Computed values

According to WC, Ti2NbTaSi4 in Pmmm (-1.6% biaxial strain in the (010) plane) (remark: doubtful: the k-mesh, or the interpolation on it, may be too coarse) has a density of states within about 0.2 eV of the Fermi level of 0.529 states/eV per atom.
According to PET-OMat-S (machine-learned potential), Hf2Pd in I4/mmm, tetragonal has a lowest optical phonon at the zone centre (negative if imaginary) of 101.9 cm⁻¹.
At the PBEsol+D3(BJ) level, hexagonal gallium(II) sulfide shows a calculated smallest direct gap of 1.548 eV. When it is measured, the smallest direct gap is 3.05 eV (hexagonal).
According to HSE06@PBE, ZrSi3O8 in R3m, rhombohedral has a calculated smallest direct gap of 6.155 eV.
According to LAK, InBTeF4 in F-43m, cubic (on the lattice of InBSeF4) (remark: doubtful) has a density of states within about 0.2 eV of the Fermi level of 0.029 states/eV per atom.
According to CHGNet 0.3.0 (machine-learned potential), CoPdF4 in Cmmm, orthorhombic has a volume of 13.2 Å³ per atom.
At the PBE+U level, KNiF4 in C2/m, monoclinic shows an energy of formation of -2.35 eV per atom.
At the EAM (force field) level, Fe4Pt3Pd in Cmmm (+1% biaxial strain in the (010) plane) shows a volume of 13.0 Å³ per atom.
According to rVV10, L11 CuNi (remark: doubtful) has a density of states within about 0.2 eV of the Fermi level of 0.840 states/eV per atom.
At the LDA level, hexagonal chromium disilicide (-2.4% uniaxial strain along [0001]) shows a volume of 11.3 Å³ per atom. In the lab, unstrained CrSi2 (P6422) shows a volume of 12.02 Å³/atom (diffraction).
According to PBE, NaTmO2 in I41/amd, tetragonal (-1.5% biaxial strain in the (001) plane) has a net moment of 0.50 μB per atom.
At the GFN1-xTB (tight binding) level, Ga3Al4As7 in R3m, rhombohedral (R3m order with 43% unlike pairs) shows a volume of 22.6 Å³ per atom.
According to MS2, SnGeSe4 in I-4 has a hole mass (harmonic mean over directions) of 0.522 m_e.
According to LDA, PbZrO2Se in P4mm, tetragonal (+2% biaxial strain in the (100) plane, other dimensions held) (remark: doubtful) has a mean electron mass of 0.51 electron masses.
According to PBEsol, CoNiSi2 in Pmm2 has a net moment of 0.07 μB per atom.
According to vdW-DF-cx, CoMnSb in I-4m2, tetragonal (remark: not the ground state) has a net moment of 0.00 μB per atom. In the lab, CoMnSb (Fm-3m superstructure of C1b) shows a saturation moment per atom of 1.27 μB (stoichiometric bulk sample).
According to PET-OMAD-S (machine-learned potential), Zr2NbRu3Si3 in Amm2, orthorhombic (-3% uniaxial strain along [010], other dimensions held) has an energy relative to the unstrained cell of 14.33 meV/atom and a uniaxial stress, positive in tension of -10.55 GPa.
According to PBEsol, SrCdZnAs2 in P3m1, trigonal (+3% biaxial strain in the (0001) plane, other dimensions held) has a mean distance to the nearest neighbour of 2.783 Å, a shortest distance from Sr to its first shell of neighbours of 3.178 Å and a longest distance from Sr to its first shell of neighbours of 3.208 Å.
According to HSE06, a sheet of PtZrTiS6 (+0.75% biaxial strain in its plane) has a calculated smallest direct gap of 2.053 eV.
According to revTPSS, AgAuCuSn in P3m1 has a density of states within about 0.2 eV of the Fermi level of 0.388 states/eV per atom and a mean Fermi velocity of 9.226 10⁵ m/s.
At the PBEsol level, Nb2O5 in Pbam shows a volume of 17.2 Å³ per atom. When Nb2O5 (C2/c) is measured, the volume is 11.91 Å³/atom (diffraction).
At the LDA level, sodium oxide in Fm-3m, cubic (remark: without LO-TO splitting) shows a top optical phonon of 307 cm⁻¹.
According to SevenNet-l3i5 (machine-learned potential), LaLuO2S in P3m1, trigonal has a lowest optical phonon at the zone centre (negative if imaginary) of 42.03 cm⁻¹.
According to r²SCAN, RuRhNi2Al4 in R-3m, rhombohedral (remark: doubtful: it includes the strain energy of another functional's geometry) has an energy of formation of -0.80 eV per atom.
At the revPBE level, mercuric sulfate in F-43m, cubic (remark: doubtful) shows a hole mass (harmonic mean over directions) of 6.425 m_e.
At the MACE-MPA-0 (machine-learned potential) level, TaTi2C2Si in P3m1, trigonal shows an elastic constant C44 of 156.3 GPa, a Poisson's ratio (Hill average) of 0.232, a longitudinal speed of sound in a polycrystal of 7.317 km/s, a transverse speed of sound in a polycrystal of 4.324 km/s and an elastic Debye temperature of 618.3 K.
At the r²SCAN level, WRu in R-3m, rhombohedral shows a density of states within about 0.4 eV of the Fermi level of 0.879 states/eV per atom.
At the MACE-MPA-0 (machine-learned potential) level, Li4Cu2AgAl in R-3m, rhombohedral shows an energy of formation of -0.08 eV per atom.
At the PBE level, W2MoO9 in P-3m1, trigonal (remark: without LO-TO splitting) shows a top optical phonon of 1006 cm⁻¹.
At the LDA level, Ni6SbTe2 in I4mm (-1% biaxial strain in the (110) plane) shows a volume of 14.4 Å³ per atom.
At the r²SCAN level, Nb4AsP3 in Cc (Cc order with 38% unlike pairs) (remark: doubtful: it includes the strain energy of another functional's geometry) shows an energy relative to the C2 order of -5.046 meV/atom.
At the PBEsol level, a two-dimensional structure of tungsten ditelluride (+1.6% biaxial strain in its plane) shows a mean distance to the nearest neighbour of 2.722 Å, a height between the outermost atoms of 3.582 Å, a shortest distance from Te to its first shell of neighbours of 2.722 Å and a longest distance from Te to its first shell of neighbours of 2.722 Å.